DFT results

| Formula | Symmetry | System | experiment | Method | Remark | Result |
|---|---|---|---|---|---|---|
| Ba-Sr-Pd-Ag compound BaSrPdAg | Amm2 | ε_biax = +1% in the (001) plane | - | GGA-PBEsol | - | volume 30.1 Å³ per atom |
| calcium cadmium telluride (Ca4CdTe5) | I4/mmm | - | - | r²SCAN | doubtful | electron effective mass 1.39 electron masses |
| VRhGe | F-43m | - | - | GGA-PBEsol | without LO-TO splitting | highest zone-center phonon 259 cm⁻¹ |
| lanthanum palladium zinc silicide (LaPdZnSi2) | I-4m2 | - | - | GGA-PBEsol | without LO-TO splitting | highest zone-center phonon 399 cm⁻¹ |
| Nb2S5 | C2/c | - | - | MACE-MPA-0 (machine-learned potential) | - | lowest optical phonon at the zone centre (negative if imaginary) -57.72 cm⁻¹ |
| Tl2PtBr5F | I4mm | - | - | r²SCAN | - | density 6.436 g/cm³; mean distance to the nearest neighbour 2.596 Å; lattice constant a 7.291 Å; lattice constant c 9.924 Å; mean distance from the F site to its first shell of neighbours 1.990 Å |
| mercury zinc telluride (HgZn2Te3) | P3m1 | [1-100]–[11-20] shear strain: +3.6% | - | HSE | - | mean distance to the nearest neighbour 2.686 Å; shortest distance from Te to its first shell of neighbours 2.654 Å; longest distance from Te to its first shell of neighbours 2.812 Å |
| Ta4WMoRu2 | Amm2 | - | - | vdW-DF3-opt1 | - | density of states within about 0.2 eV of the Fermi level 0.349 states/eV per atom |
| D03 Cu3Al | - | ε_biax = +1% in the (111) plane | - | PET-OMat-S (machine-learned potential) | - | energy relative to the unstrained cell 2.309 meV/atom; mean in-plane stress, positive in tension 2.925 GPa |
| VAgAl2 | P4/mmm | - | - | HSE | - | lowest optical phonon at the zone centre (negative if imaginary) 80.56 cm⁻¹ |
| HfZr2S3Se3 | P3m1 | - | - | r2SCAN+rVV10 | - | density 5.316 g/cm³; mean distance to the nearest neighbour 2.599 Å; lattice constant a 3.717 Å; lattice constant c 18.12 Å; mean distance from the Hf site to its 6 nearest neighbours 2.611 Å |
| lead tin selenide (PbSnSe2) | P4/nmm | - | - | HSE | - | volume 28.4 Å³ per atom |
| rutile-type IrO2 | - | - | highest zone-centre phonon 752 cm⁻¹ (rutile, Raman scattering) | vdW-DF-cx | without LO-TO splitting | highest zone-center phonon 763 cm⁻¹ |
| Sr2ZrNbO6 | Pm | on the lattice of Sr2ZrTiO6 | - | GGA-PBEsol | - | lowest optical phonon at the zone centre (negative if imaginary) 61.40 cm⁻¹ |
| In4AlAs3Sb2 | Imm2 | - | - | r²SCAN | - | lattice constant a 4.382 Å; lattice constant b 4.401 Å; lattice constant c 30.96 Å; density 5.309 g/cm³; mean distance to the nearest neighbour 2.661 Å |
| Li-Lu-Zn-Ag compound Li3Lu3Zn2Ag | P-62m | - | - | GGA-PBEsol | - | bulk modulus 51 GPa |
| beryllium mercury cadmium selenide (BeHgCdSe3) | Imm2 | - | - | r2SCAN+rVV10 | doubtful: it includes the strain energy of another functional's geometry | formation energy -0.55 eV per atom |
| In2AlAs2Sb | Cm | - | - | HSE | - | calculated band gap 0.78 eV |
| barium gold phosphide (Ba2AuP) | Fm-3m | - | - | PET-OMAD-S (machine-learned potential) | - | formation energy -0.84 eV per atom |
| ZrPd2 | I4/mmm | - | - | WC | - | formation energy -0.79 eV per atom |
| Nb-Fe-Ru compound Nb9Fe2Ru | C2/m | ε_biax = +2% in the (001) plane | - | SevenNet-0 (machine-learned potential) | - | volume 17.0 Å³ per atom |
| barium copper nickel germanide (Ba2CuNiGe6) | Amm2 | - | - | MACE-MPA-0 (machine-learned potential) | - | shear modulus (Hill average) 29.91 GPa; Young's modulus (Hill average) 76.81 GPa; Poisson's ratio (Hill average) 0.284; longitudinal speed of sound in a polycrystal 3.926 km/s; transverse speed of sound in a polycrystal 2.156 km/s; elastic Debye temperature 257.4 K |
| Ti-Ta-Zn compound Ti3TaZn2 | P-3m1 | - | - | GGA-PBEsol | - | lowest optical phonon at the zone centre (negative if imaginary) 63.01 cm⁻¹ |
| CdSbP | I212121 | - | - | SevenNet-l3i5 (machine-learned potential) | - | bulk modulus 27 GPa |
| cesium nitride (CsN3) | R-3m | - | - | GGA-PBEsol | - | shear modulus (Hill average) 2.50 GPa; Young's modulus (Hill average) 7.08 GPa; elastic constant C11 16.73 GPa; elastic constant C12 9.33 GPa; elastic constant C13 12.70 GPa |
| CSi3 | P3m1 | - | - | HISS | - | calculated band gap 0.00 eV |
| Ti-Mn-Tl-Cd compound Ti6Mn3TlCd2 | Cmmm | - | - | r²SCAN | without LO-TO splitting | highest zone-center phonon 310 cm⁻¹ |
| CaPb3F8 | Pm-3m | - | - | PET-MAD-S 1.6 (machine-learned potential) | - | volume 16.4 Å³ per atom |
| Al2Ru | P4/mmm | - | Al2Ru (Fddd): band gap 0.3 eV (polycrystal, 95% dense, Arrhenius fit of resistivity above 500 K) | HSE | - | calculated band gap 0.00 eV |
| Co2AlSi2 | P-3m1 | +1.5% biaxial strain in the (10-10) plane, other dimensions held | - | r²SCAN | - | mean distance to the nearest neighbour 2.298 Å; shortest distance from Si to its first shell of neighbours 2.278 Å; longest distance from Si to its first shell of neighbours 2.791 Å |
| calcium bismuth oxide (CaBi2O6) | P-31m | - | - | BLYP+D3(BJ) | doubtful: it relaxed to a cell whose proportions differ from the given one's by over 8% | hole mass (harmonic mean over directions) 3.431 m_e; shear modulus (Hill average) 37.91 GPa; Young's modulus (Hill average) 98.49 GPa; elastic constant C11 170.2 GPa; elastic constant C12 88.38 GPa |
| Cd5OSe4 | I-4m2 | - | - | r²SCAN | - | density 5.805 g/cm³; mean distance to the nearest neighbour 2.530 Å; lattice constant a 4.251 Å; lattice constant c 28.30 Å; mean distance from the Se site to its 4 nearest neighbours 2.644 Å |